{"compound": "SnGeSi4N8", "space_group": "I-4", "method": "BEEF-vdW", "elastic constant C13 [GPa]": 167.1, "elastic constant C33 [GPa]": 276.3, "elastic constant C44 [GPa]": 160.3, "Poisson's ratio (Hill average)": 0.270, "Vickers hardness (empirical estimate) [GPa]": 17.45, "longitudinal speed of sound in a polycrystal [km/s]": 9.003}
{"compound": "KGdTe2", "space_group": "R-3m", "method": "MACE-MPA-0 (machine-learned potential)", "formation energy [eV/atom]": -1.4}
{"compound": "face-centered cubic elemental ruthenium", "method": "DFT (PBEsol)", "volume [Å³/atom]": 13, "experiment": "Ru (P63/mmc): volume 13.57 Å³/atom (diffraction)"}
{"compound": "Hf5Al4", "space_group": "P63/mcm", "method": "optB88-vdW", "density of states within about 0.4 eV of the Fermi level [states/eV per atom]": 0.822}
{"compound": "Mg4Nb2S9", "space_group": "P63/m", "method": "MACE-MPA-0+D3(BJ) (machine-learned potential)", "formation energy [eV/atom]": -1.2}
{"compound": "KAl2TaO6", "space_group": "R-3", "method": "hybrid DFT (HSE06)", "formation energy [eV/atom]": -2.7}
{"compound": "Ti2MoRuN4", "space_group": "P-6m2", "method": "HISS", "calculated band gap [eV]": 0.0}
{"compound": "PbGe11", "space_group": "C222", "method": "SevenNet-0 (machine-learned potential)", "bulk modulus [GPa]": 42}
{"compound": "TiPdNiGa", "space_group": "F-43m", "method": "DFT (r2SCAN)", "formation energy [eV/atom]": -0.6}
{"compound": "TiPd2Al", "space_group": "P63/mmc", "method": "hybrid DFT (HSE06)", "density of states within about 0.2 eV of the Fermi level [states/eV per atom]": 0.464}
{"compound": "InAlWO6", "space_group": "P-31c", "system": "+1.2% (11-20) biaxial strain", "method": "DFT (PBEsol)", "volume [Å³/atom]": 11}
{"compound": "Sr3As2O8", "space_group": "R-3m", "system": "constrained to the Sr3Nb2O8 lattice", "method": "DFT (r2SCAN)", "mean electron effective mass [m_e]": 0.40}
{"compound": "ScInPbCl6", "space_group": "P312", "method": "DFT (r2SCAN)", "elastic constant C13 [GPa]": 12.43, "elastic constant C33 [GPa]": 14.60, "elastic constant C44 [GPa]": 6.41, "Poisson's ratio (Hill average)": 0.379, "longitudinal speed of sound in a polycrystal [km/s]": 2.638, "transverse speed of sound in a polycrystal [km/s]": 1.164}
{"compound": "TaWCo9Cu", "space_group": "R3m", "method": "DFT (PBEsol)", "calculated band gap [eV]": 0.0}
{"compound": "AuInS2", "space_group": "Pna21", "method": "DFT (r2SCAN)", "calculated band gap [eV]": 2.1}
{"compound": "Sr2AgCuS2F2", "space_group": "P-4m2", "method": "evGW0@r2SCAN", "calculated smallest direct gap [eV]": 2.446, "median energy of the optical transitions [eV]": 7.453}
{"compound": "Cr2NbWN4", "space_group": "P3m1", "method": "SCAN", "density of states within about 0.2 eV of the Fermi level [states/eV per atom]": 0.366}
{"compound": "C52H46Se4", "space_group": "P-1", "method": "r2SCAN+rVV10", "formation energy [eV/atom]": 0.0}
{"compound": "CH3N3O2Se", "space_group": "P-1", "system": "4 GPa", "method": "HSE06+BSE", "binding energy of the lowest direct exciton [eV]": 2.652, "energy of the lowest bright exciton [eV]": 3.443}
{"compound": "ScMnPt2", "space_group": "P4/mmm", "system": "-2.4% biaxial strain in the (001) plane", "method": "TM", "density of states within about 0.2 eV of the Fermi level [states/eV per atom]": 0.368, "mean Fermi velocity [10⁵ m/s]": 4.813, "spin polarisation near the Fermi level [%]": -74.39, "largest spin moment on one atom [μB]": 3.569}
{"compound": "aluminium orthophosphate", "space_group": "P6422", "system": "-2% (0001) biaxial strain", "method": "DFT (r2SCAN)", "calculated band gap [eV]": 6.2, "experiment": "unstrained AlPO4 (phase not stated): optical gap 8.1 eV"}
{"compound": "WRh2Al3", "space_group": "P4/mmm", "method": "HLE17", "density of states within about 0.2 eV of the Fermi level [states/eV per atom]": 0.641}
{"compound": "ordered Cu2HgSi0.5Ge0.5S2Se2", "space_group": "P1", "system": "8 GPa", "method": "MACE-MPA-0 (machine-learned potential)", "volume [Å³/atom]": 20}
{"compound": "HgMn6Se7", "space_group": "I-4m2", "method": "MS1", "remark": "doubtful: it includes the strain energy of another functional's geometry", "formation energy [eV/atom]": -0.6}